Simulation summary

Hf2AlSi2 (Immm) / r²SCAN / volume per atom: 17 A^3/atom
zinc-blende mercury selenide / r²SCAN / volume per atom: 30 A^3/atom [experimental value: volume 28.15 Å³/atom (diffraction)]
Y2CrSbO7 (#74) / HSE / volume per atom: 12 A^3/atom
L10 manganese aluminum / r²SCAN / volume per atom: 14 A^3/atom
TaBeB (#187) / r²SCAN / volume per atom: 10 A^3/atom
Li2MgGeTe4 (#82) / r²SCAN / volume per atom: 32 A^3/atom
TiNbIr2 (I4/mmm) / r²SCAN / volume per atom: 15 A^3/atom
Mg5Se4S (#166) / r2SCAN+rVV10 / volume per atom: 20 A^3/atom
ZrNbP (#62) / r²SCAN / volume per atom: 17 A^3/atom [experimental value: volume 17.08 Å³/atom (diffraction)]
tetragonal strontium stannate (#140) / r²SCAN / volume per atom: 13 A^3/atom [experimental value: SrSnO3 (Pnma): volume 13.13 Å³/atom (diffraction)]
Lu2V2O7 (#2) / r2SCAN+U / volume per atom: 14 A^3/atom
chalcopyrite copper aluminum disulfide (#122) / r2SCAN+rVV10 / volume per atom: 18 A^3/atom [experimental value: volume 18.57 Å³/atom (diffraction)]